## GeIr3LaSi [P6/mmm, hexagonal]
PBEsol results
remark: doubtful
density of states within about 0.4 eV of the Fermi level: 0.295 states/eV per atom

## HfSiTa [Ima2, orthorhombic]
PBEsol results
density of states within about 0.2 eV of the Fermi level: 0.537 states/eV per atom
Drude plasma energy (mean over directions): 3.990 eV
resistivity times mean free path, ρλ (mean over directions): 13.75 10⁻¹⁶ Ω m²

## In4P2AsSb [R3m]
revPBE+D3(BJ) results
remark: doubtful: it includes the strain energy of another functional's geometry
formation energy: -0.1 eV/atom

## Ga2InO6Sc [R3, rhombohedral], P = 6 GPa
PBEsol results
electron effective mass: 0.30 m_e

## Hg2O [Pn-3m, cubic], fixed Ag2O cell
PBE results
mean distance to the nearest neighbour: 2.088 Å
mean distance from the Hg site to its 2 nearest neighbours: 2.088 Å

## CdY [Pm-3m, cubic]
PBEsol results
remark: doubtful: the average over energy may be far from the value at the Fermi level itself, and can even change the other way
density of states within about 0.2 eV of the Fermi level: 1.140 states/eV per atom

## AuMn [Pm-3m, cubic], fixed MnHg cell
PW91 results
calculated band gap: 0.0 eV
lab value: unstrained AuMn (phase not stated): band gap = 0 eV (metallic, no gap)

## Ba2STe [R-3m, rhombohedral], biaxially strained by +0.75% in the (0001) plane
HSE06@PBE results
calculated smallest direct gap: 2.728 eV

## Sn3SiGe4 [R3], +2% biaxial strain in the (0001) plane
r2SCAN results
strain normal to the (0001) plane: -1.347 %

## rock salt NV [Fm-3m, cubic]
PBEsol results
remark: without LO-TO splitting
highest zone-center phonon: 393 cm-1

## F3PY2 [Cmmm, orthorhombic], P = 6 GPa
r2SCAN results
hole mass (harmonic mean over directions): 2.005 m_e

## Hf3Se6Te4V2 [P3m1, trigonal]
PBE+D3(BJ) results
formation energy: -0.9 eV/atom

## AuIn4 [Ccce, orthorhombic], (010) biaxial strain, ε_∥ = +2%, ε_⊥ = 0
PET-MAD-S 1.6 (machine-learned potential) results
energy relative to the unstrained cell: 6.611 meV/atom
mean in-plane stress, positive in tension: 2.068 GPa

## Au2CdLiNi4 [Pmmm, orthorhombic]
LDA results
remark: doubtful
density of states within about 0.2 eV of the Fermi level: 0.899 states/eV per atom

## cubic BaZrO3 [Pm-3m], -1% biaxial strain in the (110) plane
PBE results
calculated band gap: 3.1 eV
lab value: unstrained BaZrO3 (perovskite, Pm-3m): band gap = 5.0 eV (powder, optical spectroscopy)

## Cl2Co, two-dimensional (2D) nanosheet, -1.5% uniaxial strain along the shortest lattice vector
PBEsol results
work function: 6.0 eV

## PtS4Se2Sn2, two-dimensional (2D) nanosheet, biaxial in-plane strain ε = -0.8%
HSE06@PBE results
calculated band gap: 2.1 eV

## InAlPAs [Pmm2]
PBE results
volume: 25 Å³/atom

## Be2ClInN2 [P-6m2, hexagonal]
mBJ results
remark: doubtful
hole mass (harmonic mean over directions): 0.980 m_e

## calcite-type ScBO3 [R-3c]
vdW-DF-cx results
volume: 10 Å³/atom
lab value: volume = 9.93 Å³/atom (diffraction)

## ScSe2Te2V [P-6m2, hexagonal], biaxially strained by +1% in the (0001) plane
PBE+D3(BJ) results
volume: 23 Å³/atom

## SiGe [P3m1]
PBEsol results
elastic constant C33: 188.8 GPa
elastic constant C44: 43.27 GPa
Poisson's ratio (Hill average): 0.230
Vickers hardness (empirical estimate): 8.111 GPa
longitudinal speed of sound in a polycrystal: 6.237 km/s
transverse speed of sound in a polycrystal: 3.696 km/s

## CGe3 [P3m1, trigonal]
LDA results
remark: without LO-TO splitting
highest zone-center phonon: 680 cm-1

## S2Zr [P-3m1, trigonal]
r²SCAN+rVV10 results
volume: 23 Å³/atom